First-principles data

## cubic BN, ε_[111] = -3%, uniaxial
PBEsol results
V/N: 5.7 Å³ per atom
measured: unstrained BN (F-43m): volume 5.91 Å³/atom (diffraction)